DFT results

tetragonal C$_{3}$Ge$_{5}$ in I-42m / r²SCAN / volume 14.3 Å³ per atom
rhombohedral boron nitride, +2% biaxial strain in the (0001) plane, other dimensions held / GFN1-xTB (tight binding) (remark: without LO-TO splitting) / top optical phonon 1140 cm⁻¹ [measured: unstrained BN (rhombohedral, ABC stacking, R3m): highest zone-centre phonon = 1366 cm⁻¹ (powder, Raman spectroscopy)]
orthorhombic CSi$_{7}$ in Pmm2 / HSE06 (remark: without LO-TO splitting) / top optical phonon 722 cm⁻¹
tetragonal LiO$_{4}$SbZn in I-4 / MS-PBEl / calculated band gap 2.33 eV
trigonal CGeNbZr in P-3m1 / r2SCAN+D3(BJ)-ATM / energy of formation -0.79 eV per atom
hexagonal ordered Rb$_{0.5}$Cs$_{0.5}$ScTe$_{2}$ in P-6m2 / LDA / hole mass (harmonic mean over directions) 0.307 m_e / shear modulus (Hill average) 21.14 GPa / Young's modulus (Hill average) 53.15 GPa / elastic constant C11 59.60 GPa / elastic constant C12 23.16 GPa
rhombohedral C$_{3}$GePb in R-3m / rVV10 / calculated band gap 0.00 eV
orthorhombic ordered In$_{0.2}$Ga$_{0.2}$Al$_{0.6}$N in Imm2 / r²SCAN (remark: doubtful) / hole mass (harmonic mean over directions) 0.711 m_e
trigonal MoSSe$_{3}$Ti in P3m1 / vdW-DF3-opt2 / density of states within about 0.2 eV of the Fermi level 0.325 states/eV per atom
orthorhombic gallia in Pbcn, -1% uniaxial strain along [001] / MACE-MPA-0 (machine-learned potential) / lowest optical phonon at the zone centre (negative if imaginary) 132.9 cm⁻¹
tetragonal ordered Hf$_{0.5}$Ti$_{0.5}$Al in P4/mmm, +1.5% shear strain between [001] and [110] / HSE06 / lowest optical phonon at the zone centre (negative if imaginary) 217.0 cm⁻¹
orthorhombic ordered In$_{0.4}$Ga$_{0.2}$Al$_{0.4}$N in Imm2 / r²SCAN / calculated band gap 1.54 eV